* Pt3B2 [R-3c]: MS-B86bl cell volume per atom 12.1 Å3/atom
* Ca2CdAsBi [Cmc21]: MACE-MPA-0+D3(BJ) (machine-learned potential) cell volume per atom 27.1 Å3/atom
* orthorhombic MnVCo₄Sn₆ [Immm, orthorhombic]: r2SCAN cell volume per atom 18.3 Å3/atom
* orthorhombic HfNiP [Pnma, orthorhombic]: PBEsol cell volume per atom 13.5 Å3/atom
* NbSiSb [P4/nmm]: r2SCAN cell volume per atom 18.3 Å3/atom
* full-Heusler ZrNi₂Sn: BEEF-vdW cell volume per atom 15.9 Å3/atom [observed: volume 15.38 Å³/atom (diffraction)]
* orthorhombic In₅Ga₃ [Fmmm, orthorhombic]: r2SCAN-L cell volume per atom 24.1 Å3/atom
* monoclinic LaY₃Te₄O₄ [C2, monoclinic]: PBEsol cell volume per atom 20.9 Å3/atom
* D4-ordered AgSbTe₂: PBEsol cell volume per atom 27.0 Å3/atom [observed: AgSbTe2 (P4/mmm): volume 27.91 Å³/atom (293 K, diffraction)]
* triclinic V₃W₃Mo [P1̄, triclinic]: MACE-MPA-0 (machine-learned potential) cell volume per atom 15.1 Å3/atom
* trigonal Mg₂LaAs₂ [P3̄m1, trigonal]: PET-MAD-S 1.6 (machine-learned potential) cell volume per atom 24.2 Å3/atom
* rhombohedral VIn₃Ga [R3̄m, rhombohedral]: PBEsol cell volume per atom 23.0 Å3/atom
* cubic TiCo₄Cu [F4̄3m, cubic]: r2SCAN (remark: doubtful) cell volume per atom 12.0 Å3/atom
* orthorhombic AlIn₂Ga₃As₂Sb₄ [C222, orthorhombic]: HSE12s cell volume per atom 23.0 Å3/atom
* Y2Se3 [R-3c]: HSE06 cell volume per atom 28.7 Å3/atom
* hexagonal CsRbLa₂O₄ [P6̄m2, hexagonal]: SevenNet-l3i5 (machine-learned potential) cell volume per atom 20.8 Å3/atom